DFT results

Ta3Nb2C5 [R-3m]
functional: DFT-PBE
volume per atom: 11.3 Å^3/atom

K₄Li₂AsP [Amm2], -3% equibiaxial strain in (001)
functional: DFT-PBE
a: 5.759 angstrom
unit-cell edge length b: 9.727 angstrom
length of lattice vector c: 8.174 angstrom
ρ: 2.003 g/cm³
average distance from each atom to its closest neighbor: 2.852 angstrom
minimum distance from Li to its nearest neighbors: 2.396 angstrom

zinc-blende HgSe
functional: DFT-PBEsol
ρ: 7.998 g/cm³
average distance from each atom to its closest neighbor: 2.661 angstrom
a: 6.146 angstrom
shortest Hg–X distance (X any atom): 2.661 angstrom
experiment: density = 8.25 g/cm³ (sphalerite), a = 6.085 Å (zincblende, 293 K)

σ-Ta2Al [P42/mnm]
functional: DFT-PBE
mean density of states in a window of roughly ±0.4 eV centred on EF: 0.636 states/eV per atom